Crystal	Symmetry	System	observed	Method	Remark	Result
NbPtAg3Pd	P1	-	-	LAK	doubtful: it includes the strain energy of another functional's geometry	total-energy difference E − E(ordered Pm) 2.179 meV per atom
TiMnO3	R3c, No. 161	under biaxial strain of -0.8% in the (0001) plane	-	GGA-PBEsol	-	net magnetization 0.00 μ_B/atom
ScLaSe3	P21/m, No. 11	-	-	r²SCAN	-	directionally averaged hole effective mass (harmonic mean) 0.433 mₑ; Voigt–Reuss–Hill shear modulus 22.69 GPa; polycrystalline Young's modulus (Hill) 58.97 GPa; ν_VRH 0.300; speed of sound (longitudinal, polycrystalline) 3.947 km s⁻¹
cubic Ba2BiTaO6	-	-	Ba2BiTaO6 (R-3): band gap 3.2 eV (film, 40 nm, optical absorption)	HSE06@PBE	-	calculated direct band gap 3.789 eV
Co2Ni3Pt3Al4	Pm, No. 6	under 5 GPa pressure	-	r²SCAN	-	net magnetization 0.33 μ_B/atom
Hf2TaSe3Te3	P3m1, No. 156	-	-	r2SCAN+rVV10	-	V/N 26.8 Å3/atom
YCu3P2	P-3m1, No. 164	-	-	HSE	-	V/N 15.1 Å3/atom
Na3Ba3As2Bi	P-62m, No. 189	-	-	LDA+SOC	-	calculated energy gap 0.39 eV
CsMg2Cd2As3	Pmmm, No. 47	-	-	HSE	-	calculated direct band gap 1.345 eV
Sc2H2FBr3	P3m1, No. 156	[11-20], [0001] shear strain component = +6.75%	-	HSE06+D3	-	average nearest-neighbor distance ⟨dNN⟩ 2.321 Å; smallest first-neighbour distance of bromine 2.735 Å; maximum first-shell bond length around bromine 2.991 Å
BeZn2Se2Te	P3m1, No. 156	-	-	GGA-PBEsol	-	E_f -0.55 eV/atom
Rb2Ag2ZrSe4	C222, No. 21	-	-	HSE	-	calculated direct band gap 3.020 eV; median energy of optical transitions 6.189 eV
BaCu2Ga2	P4/nmm, No. 129	-	-	PBEsol+U	-	density of states N(E) averaged over approximately EF ± 0.2 eV 0.636 states/eV per atom
ordered Y2Hf1.5Zr1.5O9	Cm, No. 8	under 2.5 GPa pressure	-	r²SCAN	-	maximum first-shell bond length around oxygen 2.377 Å; relative volume variation -1.398 %
VNb2TaSi4	Pmmm, No. 47	under 12 GPa pressure	-	r²SCAN	-	V/N 14.1 Å3/atom
WCo4NiSi9	R3m, No. 160	-1.2% uniaxial deformation along [1-100]	-	HISS	-	density of states N(E) averaged over approximately EF ± 0.4 eV 0.220 states/eV per atom
ScPtAuCu	Pmmm, No. 47	using the ScPtNiCu cell parameters	-	GGA-PBEsol	-	polycrystalline transverse sound velocity 2.141 km s⁻¹; θD from elastic constants 301.0 K
MnC18N5H16O4	P-1, No. 2	+4.5% uniaxial deformation along [001]	-	rVV10	-	calculated energy gap 0.56 eV
Mn2TiS4	Cm, No. 8	under biaxial strain of -0.8% in the (001) plane	-	r²SCAN	-	maximum first-shell bond length around sulfur 2.640 Å; relative change in the (001) interplanar spacing 0.674 %
CuSnSb	P3m1, No. 156	-	-	GGA-PBEsol	without LO-TO splitting	maximum zone-center phonon frequency (no LO-TO splitting) 190 cm-1
ZnBr3	C2, No. 5	-	-	GGA-PBEsol	-	E_f -0.81 eV/atom
Hg2GeSiP4	I-4	-	-	r²SCAN	-	a-axis length 5.691 Å; length of lattice vector c 10.75 Å; D_calc 5.972 g cm⁻³; average nearest-neighbor distance ⟨dNN⟩ 2.341 Å
Mg2PbSnSe4	P2/m, No. 10	-	-	r²SCAN	-	E_f -0.95 eV/atom
B5AlP5As	P3m1, No. 156	-	-	DFT-LDA	-	density of states N(E) averaged over approximately EF ± 0.4 eV 0.103 states/eV per atom
ordered Ta1.5Nb0.5O5	Cm, No. 8	under biaxial strain of +1.6% in the (001) plane	-	PET-OMat-S+D3(BJ) (machine-learned potential)	-	V/N 14.4 Å3/atom
Co4RhNiAl6	Imm2	+1% uniaxial strain along [001]	-	GGA-PBEsol	-	V/N 11.7 Å3/atom
Bi2RuFeO6	R-3m, No. 166	-	-	r²SCAN	-	a-axis length 5.583 Å; length of lattice vector c 14.33 Å; D_calc 8.640 g cm⁻³; average nearest-neighbor distance ⟨dNN⟩ 2.067 Å
Y9ZnGa2	Cmmm, No. 65	-	-	optPBE-vdW	doubtful: it includes the strain energy of another functional's geometry	E_f -0.25 eV/atom
AuGaO2	P63/mmc, No. 194	using the AgGaO2 cell parameters	-	GGA-PBEsol	-	density of states N(E) averaged over approximately EF ± 0.2 eV 0.095 states/eV per atom
C14H12N2S4	P-1, No. 2	under 2 GPa pressure	-	r2SCAN+D3(BJ)	-	V/N 9.9 Å3/atom
UNi4Zn	F-43m, No. 216	(001) biaxial strain, ε∥ = +2.4%, ε⊥ = 0	-	SevenNet-l3i5 (machine-learned potential)	-	strain energy 19.05 meV per atom; average in-plane normal stress (+ tensile, − compressive) 8.851 GPa
C6H18B3Cl6N3Ge3	R3c, No. 161	using the C6H18B3Cl6N3Si3 cell parameters	-	DD-RSH-CAM	-	calculated energy gap 8.21 eV